Calculated properties

When GeSi3 (R3m, rhombohedral) (+0.75% equibiaxial strain in (0001)) is calculated with GFN1-xTB (tight binding), the computed lowest direct band-gap energy E_dir is 0.940 eV.
We ran HSE06@PBE on LiNbO3-type ZnGeO3 (R3c, rhombohedral) (ε_biax = +2% in the (0001) plane, all other strains zero) and found that its computed lowest direct band-gap energy E_dir is 3.050 eV.
When MgSnO3 (magnesium tin oxide) (Cm, monoclinic) is calculated with PBE, the computed lowest direct band-gap energy E_dir is 1.093 eV.
When In3AlGa2N6 (indium aluminum gallium nitride) (P31m, trigonal) (+1.5% axial strain in the [0001] direction) is calculated with PBEsol, the computed lowest direct band-gap energy E_dir is 0.457 eV.
When Hf3N2O3 (Cmc2_1, orthorhombic) (constrained to the Ti3N2O3 lattice) is calculated with WC, the computed lowest direct band-gap energy E_dir is 3.182 eV.
When InScGeSiO7 (P1, triclinic) is calculated with HSE06, the computed lowest direct band-gap energy E_dir is 5.172 eV.
We ran HSE06+D3(BJ) on AlGa2P2Sb (Imm2, orthorhombic) (-2.25% equibiaxial strain in (001)) and found that its computed lowest direct band-gap energy E_dir is 1.525 eV.
When rock salt SrO is calculated with GW (G0W0 from PBE), the computed lowest direct band-gap energy E_dir is 5.136 eV. When it is measured, the smallest direct gap is 5.79 eV (NaCl type, single crystal, 2 K, direct gap at X point).
We ran rSCAN on LaBiSc2O6 (P4/mmm) and found that its computed lowest direct band-gap energy E_dir is 2.142 eV.
We ran PBEsol on Cd2Y2KCsN4 (I-42m, tetragonal) (+1.6% equibiaxial strain in (001)) and found that its computed lowest direct band-gap energy E_dir is 1.031 eV.
We ran GW (G0W0 from PBEsol) on YNaAsBr (R3m, rhombohedral) (+2% equibiaxial strain in (0001)) and found that its computed lowest direct band-gap energy E_dir is 3.152 eV.
We ran AM05 on Ge4Si (C2/m, monoclinic) and found that its computed lowest direct band-gap energy E_dir is 0.241 eV. In experiments on Si0.2Ge0.8 (hexagonal (lonsdaleite, 2H) random alloy, P63/mmc), the band gap is 0.57 eV (nanostructure, 4 K, photoluminescence).